[DFT (r2SCAN)] RuAl3 (P4/nmm): density of states within about 0.2 eV of the Fermi level = 0.492 states/eV per atom
[DFT-PBEsol] trigonal Zn3PbS3Te (P3m1), with the lattice vectors of HgZn3S3Te (remark: without LO-TO splitting): highest zone-center phonon = 369 cm-1
[DFT-PBEsol] hexagonal Mn2N (dimanganese nitride) (P63/mmc), (0001) in-plane biaxial strain of +3.6%, no out-of-plane cell relaxation (remark: without LO-TO splitting): highest zone-center phonon = 520 cm-1
[PET-OMat-S (machine-learned potential)] monoclinic PtTe5 (P2/m), strained +3.38% in shear between [010] and [100]: lowest optical phonon at the zone centre (negative if imaginary) = 28.53 cm⁻¹
[DFT (r2SCAN)] monoclinic NiWO4 (nickel tungstate) (P2/c), (100)-plane biaxial strain: +3% (remark: not the ground state): magnetic moment = 0.33 μB/atom
[DFT-PBEsol] CsAgBr2 (P4/nmm) (remark: without LO-TO splitting): highest zone-center phonon = 164 cm-1
[optB88-vdW] Mo2Ru2CoIrSi6 (Fmm2): calculated band gap = 0.00 eV
[DFT-PBEsol] tetragonal Pb3La6O2 (I4/mmm): lowest optical phonon at the zone centre (negative if imaginary) = 35.00 cm⁻¹
[DFT-PBEsol] orthorhombic ZrSe (Cmcm): volume = 19.3 Å³/atom
[DFT (r2SCAN)] CsCl-type MnNi, uniaxial strain ε = -1.6% along [110] (remark: without LO-TO splitting): highest zone-center phonon = 266 cm-1
[HISS] trigonal Nb3Se2Te4 (P3m1), external pressure of 4 GPa: density of states within about 0.2 eV of the Fermi level = 0.759 states/eV per atom
[DFT (r2SCAN)] orthorhombic Si2N2O (disilicon dinitride oxide) (Cmc21), (001)-plane biaxial strain: +3%: longest distance from Si to its first shell of neighbours = 1.755 Å, strain normal to the (001) plane = -1.037 %
[PET-OMat-S+D3(BJ) (machine-learned potential)] cubic Sr6GeO8 (Fm-3m): bulk modulus = 92 GPa
[DFT (r2SCAN)] hexagonal AlPtTi (P63/mmc), uniaxial strain ε = -1.2% along [11-20]: mean transverse strain = 0.405 %
[DFT (LDA)] Ba3Sr (P-6m2): volume = 51.9 Å³/atom
[mBEEF] hexagonal PtLaP (P63/mmc): volume = 20.8 Å³/atom
[DFT (r2SCAN)] tetragonal Al2Mo3TaTi4 (P4mm): resistivity from phonons at 300 K (in the basal plane) = 29.72 μΩ cm, resistivity from phonons at 300 K (along c) = 277.5 μΩ cm, electron-phonon coupling constant λ = 0.684, electrons' mean free path at 300 K = 3.208 nm
[DFT-PBEsol] Ba2BiSbO6 (C2/m): volume = 15.5 Å³/atom [lab value: volume 15.54 Å³/atom (diffraction)]
[DD-RSH-CAM] monoclinic ZnWO4 (zinc tungstate) (P2/c), uniaxial strain ∥ [010]: +2%, transverse dimensions constant: calculated band gap = 5.69 eV
[PBEsol+DMFT] L12 Pd3V, (111)-plane biaxial strain: +1.6% (remark: not the ground state): largest lasting moment of a d shell in the paramagnet = 1.808 μB, largest instantaneous moment of a d shell = 2.486 μB, mass enhancement of the quasiparticles = 2.680
[DFT-PBEsol] monoclinic AlGaIn3P5 (Cm): bulk modulus = 74 GPa
[hybrid DFT (HSE06)] tetragonal InRhIrTi (I-4m2), (001) in-plane biaxial strain of +1%, no out-of-plane cell relaxation (remark: without LO-TO splitting): highest zone-center phonon = 236 cm-1
[DFT (LDA)] tetragonal In4CuPd (P4/mmm): calculated band gap = 0.00 eV
[DFT (r2SCAN)] hexagonal Sn5Mg (P-62m), uniaxial strain ∥ [0001]: +2.25%, transverse dimensions constant: density of states within about 0.2 eV of the Fermi level = 0.486 states/eV per atom, uniaxial stress, positive in tension = 1.721 GPa